Compound, Symmetry, Case, Method, Remark, Result, lab value
ordered In0.5Al0.5Sb, P-4m2, +1% (110) biaxial strain, B3LYP, -, calculated Eg^dir 1.489 eV, -
Li2NiAs2, Cmcm, -, PET-OMat-S (machine-learned potential), -, V/N 17 Å³ per atom, -
In7AlN7As, Pm, -, PBE+D3, -, V/N 17 Å³ per atom, -
BaAl2HfO6, R3, on the lattice of BaFe2HfO6, DFT-PBE, -, calculated Eg 3.6 eV, -
Pb3Si, R3m, -, PET-MAD-S 1.6 (machine-learned potential), without LO-TO splitting, highest optical phonon frequency at Γ 283 cm-1, -
InAlPAs, Cc, -, DFT-PBE, doubtful: it includes the strain energy of another functional's geometry, formation energy -0.4 eV atom⁻¹, -
NaCl-type LaSb, -, +1% (001) biaxial strain, PET-OMat-S (machine-learned potential), -, V/N 36 Å³ per atom, unstrained LaSb (Fm-3m): volume 34.35 Å³/atom (diffraction)
ordered W0.5Mo0.5N, Pmm2, "ε_[010] = -0.75%, uniaxial", DFT-PBEsol, without LO-TO splitting, highest optical phonon frequency at Γ 582 cm-1, -
ferroelectric orthorhombic HfO2, -, -, SevenNet-0 (machine-learned potential), -, incompressibility 201 GPa, "HfO2 (PbCl2 type, Pnma): bulk modulus 340 GPa"
TiHfC2, R3m, -, DFT-PBE, -, V/N 15 Å³ per atom, -
LaAl2, Fd-3m, same cell size and shape as ScAl2, PW91, -, density of electronic states g(E) within roughly 0.2 eV on either side of the Fermi level 0.566 states/eV per atom, -
Ge2SiN4, Cc, "ε_[010] = -3%, uniaxial", r²SCAN+D3(BJ)-ATM, doubtful, hole effective mass (harmonic mean over directions) 1.326 m₀, -